Formula & Space group & System & Functional & Remark & Result & measured \\
\hline
KB2SbO6 & R-3, no. 148 & - & DFT-r2SCAN & - & Voigt–Reuss–Hill shear modulus 39.55 GPa; modulus of elasticity (Hill average) 99.01 GPa; stiffness matrix element C11 205.1 GPa; stiffness matrix element C12 36.77 GPa; stiffness matrix element C13 39.59 GPa & - \\
CoNi4Ag3 intermetallic & P4mm, no. 99 & - & DFT (LDA) & - & density of states N(E) averaged over approximately E_F ± 0.2 eV 1.074 states/eV per atom; spin polarization ratio near the Fermi energy -66.75 %; maximum atom-resolved spin moment 1.659 μ_B & - \\
AgCdInSe3 (silver cadmium indium selenide) & Cm, no. 8 & Cm chemical order, 57% hetero-pairs & DFT-r2SCAN & - & cell volume per atom 28.4 Å³/atom & - \\
ZrNi2SiGe & I4mm & - & DFT-PBEsol & - & formation energy per atom -0.76 eV atom⁻¹ & - \\
Mn4PdPt intermetallic & Amm2, no. 38 & - & MACE-MPA-0 (machine-learned potential) & - & bulk modulus 90 GPa & - \\
GaAs5Se6Te3 & P3m1 & - & HSE06+D3 & - & calculated min. direct gap 0.787 eV & - \\
Mg4HfAg5 & P4/mmm & - & TM & - & density of states N(E) averaged over approximately E_F ± 0.2 eV 0.483 states/eV per atom & - \\
AlCuF6 & R-3 & - & SevenNet-l3i5 (machine-learned potential) & - & lowest zone-center optical phonon frequency (negative if imaginary) 131.5 cm⁻¹ & - \\
Hf3PdCoAgAl3 & P-6, no. 174 & - & PET-OMat-S (machine-learned potential) & - & formation energy per atom -0.50 eV atom⁻¹ & - \\
LaLiCdAs2 (lanthanum lithium cadmium arsenide) & P3m1, no. 156 & (0001) in-plane biaxial strain of +0.75% & mTASK & - & reciprocal of the direction-averaged inverse hole effective mass 0.297 mₑ & - \\
Li3BiO4 (lithium bismuth oxide) & I-43m, no. 217 & in the Li3NbO4 lattice & DFT-PBEsol & - & Poisson's ratio ν_H in the Hill approximation 0.302; longitudinal wave speed c_L in a polycrystal 5.680 km s⁻¹; isotropic aggregate V_S 3.024 km s⁻¹; Debye temperature from elastic wave velocities 480.2 K & - \\
Nb5WMn4 intermetallic & P4/mmm, no. 123 & - & PET-OMat-S (machine-learned potential) & - & stiffness matrix element C44 59.92 GPa; Poisson's ratio ν_H in the Hill approximation 0.334; longitudinal wave speed c_L in a polycrystal 5.747 km s⁻¹; isotropic aggregate V_S 2.866 km s⁻¹; Debye temperature from elastic wave velocities 387.5 K & - \\
AsOF & Cc, no. 9 & at 2 gigapascals & rVV10 & - & electron effective mass m* 0.71 mₑ & - \\
Ti3TaAl2C2 (titanium tantalum aluminum carbide) & P3m1, no. 156 & (10-10) in-plane biaxial strain of +1.5% & DFT-r2SCAN & - & cell volume per atom 14.3 Å³/atom & - \\
Pt2Ti2MoWS12 & C2 & - & rev-vdW-DF2 & - & density of states N(E) averaged over approximately E_F ± 0.4 eV 0.498 states/eV per atom; spin polarization ratio near the Fermi energy -0.83 %; maximum atom-resolved spin moment 0.811 μ_B & - \\
PtCu5In4 intermetallic & P3m1, no. 156 & - & DFT-HSE06 & - & calculated band gap 0.00 eV & - \\
BiGaSe2Te & R3m, no. 160 & at 8 gigapascals & r2SCAN+D4 & - & calculated band gap 0.00 eV & - \\
C4H8I4Sn & P-421c & +1.5% biaxial strain in the (110) plane & DD-r2SCANH & - & calculated min. direct gap 5.656 eV & - \\
W4Cr9 intermetallic & R-3m, no. 166 & - & DFT-HSE06 & - & calculated band gap 0.00 eV & - \\
Cs6TeSO8F2 & F-43m, no. 216 & (111) in-plane biaxial strain of -1.5% & DFT-r2SCAN & - & E_strained − E_unstrained 1.956 meV atom⁻¹; mean biaxial stress (tension positive) -0.693 GPa & - \\
tetragonal Mo2B & I4/mcm, no. 140 & - & DFT-PBEsol & - & density of states N(E) averaged over approximately E_F ± 0.2 eV 0.700 states/eV per atom & - \\
C6H8As2 & P21/c, no. 14 & at 2 gigapascals & r2SCAN+D3(BJ) & - & reciprocal of the direction-averaged inverse hole effective mass 0.371 mₑ & - \\
Ru3NiSi4 (ruthenium nickel silicide) & R3, no. 146 & - & SevenNet-0 (machine-learned potential) & - & formation energy per atom -0.63 eV atom⁻¹ & - \\
fcc Ag & - & - & DFT-PBEsol & - & density of states N(E) averaged over approximately E_F ± 0.2 eV 0.262 states/eV per atom; average electron speed at the Fermi level 14.21 10⁵ m/s; Voigt–Reuss–Hill shear modulus 35.14 GPa; modulus of elasticity (Hill average) 95.95 GPa; stiffness matrix element C11 143.4 GPa; stiffness matrix element C12 106.1 GPa & shear modulus 29 GPa (fcc), Young's modulus 76 GPa (fcc, 293 K), C11 124 GPa (single crystal, 300 K), C12 93.4 GPa (fcc, 298 K) \\
AlW3 & Immm & - & LAK & - & density of states N(E) averaged over approximately E_F ± 0.2 eV 0.576 states/eV per atom; average electron speed at the Fermi level 4.410 10⁵ m/s & - \\
Y2MnZrS6 (yttrium manganese zirconium sulfide) & R3, no. 146 & (10-10) in-plane biaxial strain of +1.6% & DFT-PBEsol & - & maximum atom-resolved spin moment 4.181 μ_B; E_strained − E_unstrained 3.001 meV atom⁻¹; mean biaxial stress (tension positive) 1.434 GPa & - \\
SrLaPt2P2 (strontium lanthanum platinum phosphide) & P-3m1, no. 164 & (0001) in-plane biaxial strain of -2% & DFT-HSE06 & - & calculated band gap 0.00 eV & - \\
VO2 (vanadium oxide) & Fm-3m, no. 225 & in the WO2 lattice & PET-OMat-S (machine-learned potential) & - & longitudinal wave speed c_L in a polycrystal 6.663 km s⁻¹; isotropic aggregate V_S 3.647 km s⁻¹; Debye temperature from elastic wave velocities 549.3 K & unstrained VO2 (semiconducting (low-temperature), P21/c): Debye temperature 750 K (150 to 300 K, calorimetric, heat capacity) \\
ordered Mg0.4Zn0.6Se & Imm2, no. 44 & - & GW (G0W0 from r2SCAN) & - & calculated band gap 3.14 eV & - \\
MgZn2Se3 (magnesium zinc selenide) & I-4m2, no. 119 & - & HSE06@PBE & - & calculated band gap 2.67 eV & - \\
Zr6RuGa2 intermetallic & P-62m, no. 189 & - & SevenNet-l3i5 (machine-learned potential) & without LO-TO splitting & maximum zone-center phonon frequency (no LO-TO splitting) 183 cm⁻¹ & - \\
In6N5As & P31m, no. 157 & -1.6% uniaxial strain parallel to [11-20] & DFT-HSE06 & - & calculated min. direct gap 0.303 eV & - \\